Simulation summary

Q: What does HSE06 hybrid DFT give for Hg₂BO₃ (space group C2/m)?
A: The calculated least direct gap is 3.51 eV.

Q: What does HSE06 hybrid DFT give for RbSbCl3F (space group P21/m)?
A: The calculated least direct gap is 3.55 eV.

Task: estimate the HSE06 hybrid DFT result for Li5Si3B5O16 (space group P-4).
Answer: calculated least direct gap 8.16 eV

Q: What does HSE06 hybrid DFT give for the sodium strontium oxide Na₂Sr₃O₄ (space group R-3m)?
A: The calculated least direct gap is 4.72 eV.

Task: estimate the HSE06 hybrid DFT result for Li2ThN2 (space group P-3m1).
Answer: calculated least direct gap 3.46 eV

Task: estimate the r2SCAN meta-GGA result for the potassium niobium oxide KNbO₃ (space group Pnma).
Answer: calculated least direct gap 2.38 eV

Q: What does HSE06 hybrid DFT give for the lithium tin phosphide LiSnP (space group R3m)?
A: The calculated least direct gap is 2.11 eV.

Task: estimate the HSE06 hybrid DFT result for CsSb(SO4)2 (space group P1).
Answer: calculated least direct gap 5.77 eV

Task: estimate the HSE06 hybrid DFT result for the lithium lutetium tantalum oxide Li₄LuTaO₆ (space group Imm2).
Answer: calculated least direct gap 5.23 eV and density 6.19 g/cm³

Experiment gives TaSbO4 (Pna21) a band gap of 3.7 eV (powder, diffuse reflectance).
Q: What does HSE06 hybrid DFT give for TaSbO4 (space group Pna21)?
A: The calculated least direct gap is 4.16 eV and the calculated band gap with spin-orbit coupling is 4.08 eV.

Task: estimate the HSE06 hybrid DFT result for the calcium silver antimonide CaAgSb (space group Pnma).
Answer: calculated least direct gap 0.81 eV

Q: What does HSE06 hybrid DFT give for RbBO₂ (space group R-3m)?
A: The calculated least direct gap is 6.21 eV.